Calculated properties

Zr₃TiN₂ [No. 6], +2.4% isotropic strain within the (010) plane | DFT (PBEsol) | volume: 15.3 A^3/atom
ScLu₂AlO₆ [No. 146] | hybrid DFT (HSE06) | calculated energy band gap: 6.46 eV
fluorite-type ScH₂ | DFT (PBEsol) (remark: without LO-TO splitting) | highest phonon wavenumber at q = 0 (without LO–TO splitting): 1208 cm^-1
rock-salt ZrN, +2.4% biaxial strain parallel to (001), zero out-of-plane strain | DFT (PBEsol) (remark: without LO-TO splitting) | highest phonon wavenumber at q = 0 (without LO–TO splitting): 493 cm^-1
NaBaLaTeO₆ [No. 216] | HSE06@PBE | calculated energy band gap: 5.46 eV
ScInGa₂O₆ [No. 164] | DFT (PBE) | hole eff. mass (directional harmonic avg.): 2.314 mₑ
ScZn₃C₂ [No. 191] | revPBE | calculated energy band gap: 0.00 eV
Y₂InGaO₆ [No. 187] | MACE-MPA-0+D3(BJ) (machine-learned potential) | lowest optical phonon frequency at Γ (imaginary shown as negative): 47.07 cm^-1
KN₃ [No. 123], using the RbN₃ cell parameters | DFT (r2SCAN) | conduction-band effective mass: 0.74 mₑ
ZnSnF6 [Pm], -3% biaxial strain in the (100) plane | PET-OMAD-S (machine-learned potential) | volume: 12.4 A^3/atom; vs experiment: unstrained ZnSnF6 (R-3): volume = 13.55 Å³/atom (diffraction)
NaYF₄ [No. 166], +1% uniaxial deformation along [0001] | PET-MAD-S 1.6 (machine-learned potential) | lowest optical phonon frequency at Γ (imaginary shown as negative): 111.6 cm^-1
W₂MoO₉ [No. 65] | MACE-MPA-0 (machine-learned potential) | shear modulus (VRH average): 94.67 GPa | modulus of elasticity (Hill average): 236.9 GPa
antifluorite K₂O, -0.8% uniaxial deformation along [111] | PET-OMAD-S (machine-learned potential) | lowest optical phonon frequency at Γ (imaginary shown as negative): 153.8 cm^-1
Cu₃PS₄ [No. 6], +0.8% isotropic strain within the (001) plane | PET-OMAD-S (machine-learned potential) | total energy per atom referenced to zero strain: 1.059 meV atom⁻¹ | average of the two in-plane principal stresses (tension taken as positive): 1.150 GPa
MgHgZnS3 [P3m1] | DFT (PBE) (remark: doubtful: it includes the strain energy of another functional's geometry) | formation energy: -0.60 eV atom⁻¹
TaNbSiGe [No. 25], P = 6 GPa | DFT (PBEsol) | volume: 15.6 A^3/atom